First-principles data

[PBEsol] rhombohedral NaSr₃Be₃B₃O₉F₄ (R3m), neutral interstitial F (Fᵢ), 46-atom supercell, elemental reference states: energy of formation = -0.61 eV
[MS-PBEl] monoclinic Y₄CTe₂ (C2/m) (remark: doubtful: it includes the strain energy of another functional's geometry): formation energy per atom = -0.98 eV per atom
[r²SCAN] orthorhombic CsCu₅Se₃ (Pmma): theoretical min. direct gap = 0.412 eV [experiment: band gap 1.4 eV (optical absorption)]
[r²SCAN] orthorhombic Zr₃Sc₃Sn₂ (Fmmm): Zr–neighbour distance averaged over the 12 closest atoms = 3.164 Å